RuCo2Cu (C2/m), +1.2% uniaxial strain along [010] by DFT (PBEsol) (remark: not the ground state) → DOS within ~0.2 eV of EF 1.486 states/eV per atom, average Fermi velocity 2.109 10⁵ m/s, spin polarisation near the Fermi level -10.10 %, largest on-site spin moment 1.126 μB, E(ε) − E(0) 1.132 meV atom⁻¹, longitudinal stress in uniaxial tension (+) or compression (−) 2.757 GPa
monoclinic Zr6CN5 (#12) by DFT (PBEsol) → DOS within ~0.4 eV of EF 0.281 states/eV per atom
orthorhombic Ge7Si (#38), shear strain of +4.5% between the [001] and [100] directions by GFN1-xTB (tight binding) → softest optical mode frequency at q = 0 (negative if unstable) 49.05 1/cm
Pb3HfTi2O9 (P4mm) by SevenNet-0 (machine-learned potential) (remark: doubtful: it relaxed to a cell whose proportions differ from the given one's by over 8%; without LO-TO splitting) → top zone-centre optical mode 852 1/cm
hexagonal dicalcium stannide (#194) by r2SCAN meta-GGA (remark: doubtful: it includes the strain energy of another functional's geometry) → E_form -0.7 eV/atom
rhombohedral VAlSe3 (#155) by PBEsol+U → net magnetic moment μ 0.4 Bohr magnetons per atom
spinel cadmium gallium oxide by DFT (PBEsol) → calculated Eg (direct) 1.571 eV [expt.: band gap = 3.5 eV (powder, diffuse reflectance)]
Li2AgP (P63/mmc) by DFT (PBE) → softest optical mode frequency at q = 0 (negative if unstable) 33.34 1/cm